DFT results

1. InScSi2O7 in C2, No. 5: mBJ direction-averaged hole mass mh (harmonic mean) 2.671 mₑ
2. L11 CoPt in R-3m, -3% uniaxial strain along [0001]: DFT (PBEsol) (remark: doubtful) elastic strain energy 15.00 meV/atom
3. TiTaW2 in Pmmm: DFT-LDA cell volume per atom 15.7 Å³/atom
4. 8H-silicon carbide in P6_3mc, No. 186, biaxial ε∥ = -1%, (0001) plane: DFT (PBEsol) cell volume per atom 10.2 Å³/atom; vs observed: unstrained SiC (8-layer polytype, P63mc): volume 10.34 Å³/atom (diffraction)